Benchmark for C4H4N4O8 (P-1)

Volume. Calculations give 10.04 Å³/atom with r²SCAN+rVV10. Measurements give 10.70 Å³/atom (diffraction).